Computed values

At the HSE06 hybrid DFT level, wurtzite ZnS (P63mc) shows an orientationally averaged effective hole mass (harmonic average) of 0.441 m0, a Voigt–Reuss–Hill shear modulus of 34.07 GPa, an aggregate Young's modulus Y (VRH) of 88.74 GPa, a second-order elastic constant C$_{11}$ of 122.7 GPa, a second-order elastic constant C$_{12}$ of 55.96 GPa and a second-order elastic constant C$_{13}$ of 43.12 GPa. As measured, it has a hole mass of 1.4 m_e (along c, top), a shear modulus of 33.3 GPa (single crystal), a Young's modulus of 87.3 GPa (single crystal), a C11 of 122 GPa (single crystal, ultrasonic), a C12 of 59 GPa (single crystal, ultrasonic) and a C13 of 50.9 GPa.

At the MACE-MPA-0 (machine-learned potential) level, ordered YSn$_{0.5}$Ge$_{0.5}$ (Amm2) ((3,3) superlattice) shows a ΔH$_{f}$ of -0.8 eV/atom.

According to DFT-LDA, CoRu$_{3}$Sc$_{2}$ (R$\bar{3}$m) has a magnetic moment of 0.0 Bohr magnetons per atom.

According to mBEEF, PtPdNi$_{2}$Si$_{2}$ (P4mm) ((1,1) superlattice) has a reflectance at 589 nm of 51.10 %, a refractive index at 589 nm of 3.167, an extinction coefficient at 589 nm of 2.923, a refractive index at 193 nm of 1.920 and an extinction coefficient at 193 nm of 1.911.

According to r2SCAN meta-GGA, FePrGe$_{3}$ (I4mm) (remark: doubtful: it includes the strain energy of another functional's geometry) has a ΔH$_{f}$ of -0.5 eV/atom.

According to vdW-DF-cx, GaNi$_{4}$FeMnSi (P4/mmm) ((1,1) superlattice) (remark: doubtful: it includes the strain energy of another functional's geometry) has a ΔH$_{f}$ of -0.3 eV/atom.

According to r2SCAN meta-GGA, Bi$_{2}$Pt$_{4}$CaBaSb$_{2}$ (P2$_{1}$/m) ((2,2) superlattice) has a calculated bandgap energy of 0.0 eV.

According to DFT-LDA, AgKBr$_{2}$ (P4/mmm) ((1,1) superlattice) has an orientationally averaged effective hole mass (harmonic average) of 0.623 m0.

At the DFT (PBEsol) level, Ba$_{3}$STe$_{2}$ (P$\bar{3}$m1) shows a ΔH$_{f}$ of -1.9 eV/atom.

According to PET-OMat-S (machine-learned potential), YMg$_{2}$Ge$_{2}$ (I4/mmm) has an atomic volume of 21 A^3/atom.

At the r2SCAN meta-GGA level, RbKBr$_{2}$F$_{2}$ (Cmmm) ((1,1) superlattice) shows a m$_{e}$* of 1.28 m0.

According to r2SCAN meta-GGA, ordered Ba$_{0.5}$Ca$_{0.5}$O$_{2}$ (Cmmm) ((1,1) superlattice) has an atomic volume of 15 A^3/atom.

At the vdW-DF level, Al$_{2}$Ga$_{6}$SrBa (P4mm) ((1,1) superlattice) shows an average DOS within approximately ±0.4 eV of the Fermi level of 0.283 states/eV per atom.

According to r2SCAN meta-GGA, SnGaPu (P6/mmm) ((1,1) superlattice) has a magnetic moment of 1.9 Bohr magnetons per atom.

At the MACE-MPA-0 (machine-learned potential) level, Y3PTe2 (P-3m1) shows a second-order elastic constant C$_{44}$ of 51.16 GPa, a ν$_{H}$ of 0.263, a v$_{L}$ (polycrystal) of 4.527 km/s, a transverse acoustic velocity v$_{T}$ in polycrystalline form of 2.566 km/s and a Debye temperature Θ$_{D}$ from the average sound velocity of 283.4 K.

At the DFT (PBEsol) level, cesium tetrachloroaurate(III) (CsAuCl$_{4}$) (C2/c) shows a ΔH$_{f}$ of -1.0 eV/atom.